Calculations on Cd2Hg2Zn4SeS7 (space group Pm) (+1.5% shear strain between [010] and [001]) with M06-SX yield a calculated VBM–CBM gap of 1.84 eV.

Calculations on MnFeCo3Ni3 (space group Amm2) with GGA-PBEsol yield a calculated VBM–CBM gap of 0.00 eV.

When unstrained InP (cubic (-43m), F-43m) is measured, the band gap is 1.35 eV. Calculations on rock-salt InP (space group Fm-3m) (-1.5% biaxial strain parallel to (001)) with HSE yield a calculated VBM–CBM gap of 0.00 eV.

With HSE, we obtain for Mo2TiSe3Te3 (space group Cm) (lattice fixed to that of Hf2TiSe3Te3) a calculated VBM–CBM gap of 0.00 eV.

With HSE12, we obtain for Li3AsSSe3 (space group Cc) a calculated VBM–CBM gap of 0.00 eV.

Calculations on AgNi3Sn3 (space group Cm) with r²SCAN yield a calculated VBM–CBM gap of 0.00 eV.

Calculations on YScTi2V2Ir4 (space group C222) (-4.5% biaxial strain parallel to (001)) with HISS yield a calculated VBM–CBM gap of 0.00 eV.

With TASK, we obtain for ordered SbGaSe1.5Te1.5 (space group P2/m) (under +5.4% shear between [010] and [100]) a calculated VBM–CBM gap of 0.00 eV.

With r2SCANh, we obtain for ordered Hg0.5Zn0.5Se0.5Te0.5 (space group C2) (ordered, space group P1, 50% unlike pairs) a calculated VBM–CBM gap of 0.87 eV.

With GGA-PBEsol, we obtain for TiNb2Ru4Al (space group R3m) (R3m order with 50% unlike pairs) a calculated VBM–CBM gap of 0.00 eV.

With GGA-PBEsol, we obtain for Mo2Co3Si4 (space group Imm2) a calculated VBM–CBM gap of 0.00 eV.

Calculations on Sc2S2Se (space group R-3m) with HSE06+D3 yield a calculated VBM–CBM gap of 2.77 eV.

With HSE, we obtain for Zn2CdPb4STe6 (space group Cm) a calculated VBM–CBM gap of 1.29 eV.

Experimentally, unstrained PtAl (cubic chiral B20 (FeSi type), P213) has a band gap of 0 eV (metallic, no gap). With vdW-DF3-opt1, we obtain for FeSi-type PtAl (under uniaxial strain of +0.5% in the [110] direction) a calculated VBM–CBM gap of 0.00 eV.

Calculations on CaCoNi3O8 (space group R-3m) with HSE yield a calculated VBM–CBM gap of 0.00 eV.

With HSE, we obtain for IrPtNi3Al5 (space group P4mm) (-1.2% biaxial strain parallel to (001)) a calculated VBM–CBM gap of 0.00 eV.

Calculations on CaAg2S2 (space group I4_1/amd) (lattice fixed to that of SrAg2S2) with HSE yield a calculated VBM–CBM gap of 2.95 eV.

With HSE, we obtain for LaAlTiO5 (space group C2/c) (-1.5% biaxial strain parallel to (001)) a calculated VBM–CBM gap of 5.24 eV.

When unstrained Si (Si24, orthorhombic, Cmcm) is measured, the band gap is 1.3 eV (direct, approximate value). With HSE, we obtain for open-framework Si (Si24) (space group Cmcm) (+0.8% uniaxial strain along [001]) a calculated VBM–CBM gap of 1.07 eV.

In experiments on unstrained Ag (Fm-3m), the band gap is 0 eV (a metal, no gap). With r²SCAN, we obtain for fcc Ag (-1.5% biaxial strain parallel to (111)) a calculated VBM–CBM gap of 0.00 eV.

Calculations on Au2ScInS4 (space group P2221) with CAM-B3LYP yield a calculated VBM–CBM gap of 4.73 eV.

With MGGAC, we obtain for Ta2W3N5 (space group Amm2) (at 10 GPa) a calculated VBM–CBM gap of 0.00 eV.

Calculations on ordered Ga1.5Al0.5NAs (space group P3m1) (lattice fixed to that of In3AlN2As2) with HSE yield a calculated VBM–CBM gap of 0.00 eV.

With HSE06+D3(BJ), we obtain for ZrNbS4 (space group P2/m) a calculated VBM–CBM gap of 0.00 eV.